Simulation summary

Within r²SCANh, lead substituting for indium (site 1 of 4) in In₄Ga₄Se₇Te (Pm, #6) (12.5% Pb doping) is found to have a calculated width of the largest electronic gap close to EF of 0.226 eV and a calculated HOMO-LUMO gap of 0.000 eV. BiCrF₆ (R-3, #148) was studied in HSE06, where its calculated width of the largest electronic gap close to EF equals 4.888 eV, its calculated HOMO-LUMO gap equals 4.888 eV and its maximum atom-resolved spin moment equals 2.584 Bohr magnetons. Cadmium substituting for indium (site 1 of 5) in In₅AlP₂As₄ (P1, #1) (substituted fraction x = 1/15) was studied in r2SCAN, where its calculated width of the largest electronic gap close to EF equals 0.646 eV and its calculated HOMO-LUMO gap equals 0.000 eV. Within HSE06, arsenic substituting for carbon in Y₂CS (P6₃/mmc, #194) (substituted fraction x = 1/8) is found to have a calculated width of the largest electronic gap close to EF of 0.480 eV and a calculated HOMO-LUMO gap of 0.000 eV. c-titanium disulphide was studied in B1WC, where its calculated width of the largest electronic gap close to EF equals 0.361 eV and its calculated HOMO-LUMO gap equals 0.361 eV. Experiment gives TiS2 (C6, P-3m1) an optical gap of 0.7 eV (298 K, Ti1+xS2, x near 0). Within HISS, a neutral sulfur vacancy (site 2 of 4) in LiMoS₂ (P-1, #2) (calculated in a cell of 32 atoms) is found to have a calculated width of the largest electronic gap close to EF of 1.077 eV and a calculated HOMO-LUMO gap of 1.077 eV. Within HSE06, a neutral aluminum antisite on the gallium site (site 2 of 3) in YGa₆AlN₈ (P-42m, #111) (calculated in a cell of 32 atoms) is found to have a calculated width of the largest electronic gap close to EF of 3.122 eV and a calculated HOMO-LUMO gap of 3.122 eV. Ga substituting for Cd (site 1 of 5) in Cd5Zn3S3Se5 (P3m1) (5% Ga) was studied in SOGGA, where its calculated width of the largest electronic gap close to EF equals 0.248 eV and its calculated HOMO-LUMO gap equals 0.000 eV. Sr₃Al₂P₄ (C2/c, #15) was studied in PBEsol, where its calculated width of the largest electronic gap close to EF equals 1.197 eV and its calculated HOMO-LUMO gap equals 1.197 eV. Within HSE06, CaZnHf2N4 (Cmcm) is found to have a calculated width of the largest electronic gap close to EF of 1.607 eV and a calculated HOMO-LUMO gap of 1.607 eV. Within optPBE-vdW, Li substituting for Na in Na2ZnSn2S6 (Fdd2) (1 in 8) is found to have a calculated width of the largest electronic gap close to EF of 1.819 eV and a calculated HOMO-LUMO gap of 1.819 eV. Experimentally, undoped Na2ZnSn2S6 (orthorhombic, Fdd2) has a band gap of 2.71 eV. A neutral sulfur vacancy (site 2 of 4) in Ga₅Al₃Se₄S₄ (P3m1, #156) (calculated in a cell of 48 atoms) was studied in GW (G₀W₀@r²SCAN), where its calculated width of the largest electronic gap close to EF equals 1.488 eV and its calculated HOMO-LUMO gap equals 1.488 eV. A neutral Al-on-Ga antisite (site 2 of 2) in Ga3AlAs4 (Pmm2) (32-atom cell) was studied in PBEsol, where its calculated width of the largest electronic gap close to EF equals 0.803 eV and its calculated HOMO-LUMO gap equals 0.803 eV. In experiments on Ga0.75Al0.25As (alloy, F-43m), the band gap is 1.81 eV (film, 300 K, direct, reflectivity). A neutral chromium vacancy (site 2 of 2) in Ba₃Cr₂S₆ (R-3c, #167) (calculated in a cell of 44 atoms) was studied in HSE06 (remark: not the ground state), where its calculated width of the largest electronic gap close to EF equals 1.584 eV, its total spin moment ms of the cell equals 18 Bohr magnetons and its maximum atom-resolved spin moment equals 3.035 Bohr magnetons. A neutral Ge vacancy (site 2 of 2) in Ti2Pt2GeSi (R3m) (48-atom cell) was studied in r2SCAN, where its calculated width of the largest electronic gap close to EF equals 0.317 eV and its calculated HOMO-LUMO gap equals 0.000 eV. Hg substituting for Al in delafossite AgAlO2 (R-3m) (1 in 7) was studied in vdW-DF2, where its calculated width of the largest electronic gap close to EF equals 1.243 eV and its calculated HOMO-LUMO gap equals 0.000 eV. When undoped AgAlO2 (3-layer polytype, R-3m) is measured, the band gap is 3.2 eV (powder, diffuse reflectance).